Simulation summary

Calculations on LiPbBi (space group F-43m) with GGA-PBEsol yield a mean atomic volume of 33 Å3/atom.
Measurements on unstrained SnO (P4/nmm) find a volume of 17.48 Å³/atom (diffraction). Calculations on romarchite (SnO) (under biaxial strain of +2.4% in the (001) plane) with PBE+D3(BJ) yield a mean atomic volume of 18 Å3/atom.